Task: estimate the r2SCAN result for C14 Laves phase TiFe2 in P63/mmc (-1.6% biaxial strain in the (0001) plane) (remark: doubtful).
Answer: electronic DOS in a window of about ±0.4 eV centered on the Fermi energy 0.755 states/eV per atom, spin polarisation of the electronic states near the Fermi level -9.25 % and maximum local spin moment 1.975 Bohr magnetons
Measurements on TiFe2 (P63/mmc) find an ordered moment of 1.4 μB (for Fe, the largest, on the 6h site, at 4 K).

Q: What does PBE give for SnAlCuMn in No. 99 (+3.6% biaxial strain in the (001) plane)?
A: The electronic DOS in a window of about ±0.4 eV centered on the Fermi energy is 0.641 states/eV per atom and the maximum local spin moment is 2.468 Bohr magnetons.

Q: What does AM05+U give for Fe$_{3}$N$_{4}$ in No. 227 (on the lattice of Fe3O4)?
A: The electronic DOS in a window of about ±0.4 eV centered on the Fermi energy is 0.410 states/eV per atom, the spin polarisation of the electronic states near the Fermi level is 49.52 % and the maximum local spin moment is 3.746 Bohr magnetons.

Q: What does rSCAN give for Mo2Si5C7 in R3m (at 8 GPa)?
A: The electronic DOS in a window of about ±0.4 eV centered on the Fermi energy is 0.250 states/eV per atom.

Task: estimate the LDA result for Pb$_{3}$Y$_{5}$ in No. 193.
Answer: electronic DOS in a window of about ±0.4 eV centered on the Fermi energy 0.689 states/eV per atom

Q: What does PBEsol give for Sn$_{3}$CuAu$_{2}$ in No. 193 (+3% biaxial strain in the (0001) plane, other dimensions held)?
A: The electronic DOS in a window of about ±0.4 eV centered on the Fermi energy is 0.379 states/eV per atom, the energy difference ΔE with respect to the unstrained lattice is 21.81 meV atom⁻¹ and the average in-plane stress (tensile positive) is 5.230 GPa.

Task: estimate the PBE result for Al$_{8}$Ni$_{3}$Co in No. 123.
Answer: electronic DOS in a window of about ±0.4 eV centered on the Fermi energy 0.491 states/eV per atom

Q: What does PBEsol give for ordered Zr$_{0.5}$Ti$_{0.5}$N in No. 12 (-1.5% uniaxial strain along [001])?
A: The electronic DOS in a window of about ±0.4 eV centered on the Fermi energy is 0.377 states/eV per atom, the energy difference ΔE with respect to the unstrained lattice is 2.959 meV atom⁻¹ and the σ (uniaxial, tension positive) is -5.916 GPa.

Q: What does PBE give for CaMgCrO4 in Fmm2 (remark: not the ground state; doubtful)?
A: The electronic DOS in a window of about ±0.4 eV centered on the Fermi energy is 0.466 states/eV per atom.

Q: What does r2SCAN give for AlSc$_{3}$B$_{2}$N$_{6}$ in No. 38?
A: The electronic DOS in a window of about ±0.4 eV centered on the Fermi energy is 0.129 states/eV per atom.

Task: estimate the PBE+D3(BJ) result for ReNbS$_{4}$ in No. 164.
Answer: electronic DOS in a window of about ±0.4 eV centered on the Fermi energy 0.696 states/eV per atom, spin polarisation of the electronic states near the Fermi level 6.66 % and maximum local spin moment 0.334 Bohr magnetons

Q: What does PBEsol give for W$_{2}$CsO$_{6}$ in No. 227 (-4.5% biaxial strain in the (001) plane)?
A: The electronic DOS in a window of about ±0.4 eV centered on the Fermi energy is 0.480 states/eV per atom, the energy difference ΔE with respect to the unstrained lattice is 51.99 meV atom⁻¹ and the average in-plane stress (tensile positive) is -12.24 GPa.

Task: estimate the SCAN result for W6Cr7 in R-3m (+0.75% biaxial strain in the (0001) plane) (remark: doubtful: the average over energy may be far from the value at the Fermi level itself, and can even change the other way).
Answer: electronic DOS in a window of about ±0.4 eV centered on the Fermi energy 0.979 states/eV per atom

Q: What does PBEsol give for Ru$_{5}$GeSi$_{2}$ in No. 10 (-3% biaxial strain in the (100) plane, other dimensions held) (remark: doubtful: the average over energy may be far from the value at the Fermi level itself, and can even change the other way)?
A: The electronic DOS in a window of about ±0.4 eV centered on the Fermi energy is 0.696 states/eV per atom.

Task: estimate the PBE result for Ta3CN2 in Imm2 (Imm2 order with 33% unlike pairs).
Answer: electronic DOS in a window of about ±0.4 eV centered on the Fermi energy 0.408 states/eV per atom and total energy minus that of the Imm2 configuration in which 50% of pairs are unlike 0.695 meV atom⁻¹

Task: estimate the PW91 result for Al$_{4}$NiRu$_{2}$Mn in No. 65.
Answer: electronic DOS in a window of about ±0.4 eV centered on the Fermi energy 0.530 states/eV per atom, spin polarisation of the electronic states near the Fermi level -41.92 % and maximum local spin moment 1.949 Bohr magnetons

Q: What does r2SCAN+SOC give for Ta7NbC2N2 in Pm (-3.6% biaxial strain in the (010) plane)?
A: The electronic DOS in a window of about ±0.4 eV centered on the Fermi energy is 0.342 states/eV per atom.

Task: estimate the RPBE result for MoRe$_{3}$O$_{12}$ in No. 123.
Answer: electronic DOS in a window of about ±0.4 eV centered on the Fermi energy 0.190 states/eV per atom

Task: estimate the PBEsol result for WHf$_{3}$O$_{8}$ in No. 47 (+1% biaxial strain in the (001) plane) (remark: doubtful: the average over energy may be far from the value at the Fermi level itself, and can even change the other way).
Answer: electronic DOS in a window of about ±0.4 eV centered on the Fermi energy 0.402 states/eV per atom

Task: estimate the LDA result for W$_{2}$GeSiO$_{8}$ in No. 156.
Answer: electronic DOS in a window of about ±0.4 eV centered on the Fermi energy 0.264 states/eV per atom

Q: What does r2SCAN give for Al$_{2}$CuO$_{4}$ spinel (remark: doubtful)?
A: The electronic DOS in a window of about ±0.4 eV centered on the Fermi energy is 0.417 states/eV per atom and the spin polarisation of the electronic states near the Fermi level is -97.59 %.

Q: What does r2SCAN+rVV10 give for MoW$_{3}$S$_{4}$Te$_{4}$ in No. 6 (+1% uniaxial strain along [010])?
A: The electronic DOS in a window of about ±0.4 eV centered on the Fermi energy is 0.275 states/eV per atom.

Task: estimate the LDA (VWN) result for VTiC$_{2}$ in No. 123.
Answer: electronic DOS in a window of about ±0.4 eV centered on the Fermi energy 0.431 states/eV per atom

Task: estimate the PBEsol result for V$_{3}$Na$_{2}$S$_{6}$Te in No. 189 (+3.38% shear strain between [0001] and [1-100]).
Answer: electronic DOS in a window of about ±0.4 eV centered on the Fermi energy 0.403 states/eV per atom, energy difference ΔE with respect to the unstrained lattice 0.476 meV atom⁻¹ and shear stress σ$_{s}$ 0.252 GPa

Q: What does r2SCAN+rVV10 give for MnCoLi$_{6}$N$_{4}$ in No. 23 (+1.5% biaxial strain in the (001) plane, other dimensions held) (remark: doubtful)?
A: The electronic DOS in a window of about ±0.4 eV centered on the Fermi energy is 0.412 states/eV per atom.

Q: What does optB88-vdW give for Sc$_{5}$Ge$_{3}$ in No. 193?
A: The electronic DOS in a window of about ±0.4 eV centered on the Fermi energy is 0.674 states/eV per atom.

Task: estimate the revPBE result for monoclinic Nb$_{6}$C$_{5}$.
Answer: electronic DOS in a window of about ±0.4 eV centered on the Fermi energy 0.355 states/eV per atom

Task: estimate the LDA result for Co$_{6}$ZrGe$_{6}$ in No. 191 (-0.8% biaxial strain in the (11-20) plane).
Answer: electronic DOS in a window of about ±0.4 eV centered on the Fermi energy 0.702 states/eV per atom, energy difference ΔE with respect to the unstrained lattice 2.263 meV atom⁻¹ and average in-plane stress (tensile positive) -3.719 GPa

Q: What does LDA give for ordered FeS$_{0.5}$Se$_{0.5}$ in No. 11?
A: The electronic DOS in a window of about ±0.4 eV centered on the Fermi energy is 1.008 states/eV per atom and the maximum local spin moment is 1.670 Bohr magnetons.

Task: estimate the PBEsol result for Sn$_{5}$Cu$_{6}$ in No. 15.
Answer: electronic DOS in a window of about ±0.4 eV centered on the Fermi energy 0.330 states/eV per atom

Q: What does PBE give for Fe4Co3Ni in P4/mmm (P4/mmm order with 50% unlike pairs)?
A: The electronic DOS in a window of about ±0.4 eV centered on the Fermi energy is 0.945 states/eV per atom, the spin polarisation of the electronic states near the Fermi level is -67.63 %, the maximum local spin moment is 2.774 Bohr magnetons and the ΔE relative to the Im-3m configuration is 0.443 meV atom⁻¹.

Q: What does PBE give for Ta$_{5}$Ge$_{3}$ in No. 140 (+2.4% biaxial strain in the (001) plane)?
A: The electronic DOS in a window of about ±0.4 eV centered on the Fermi energy is 0.393 states/eV per atom.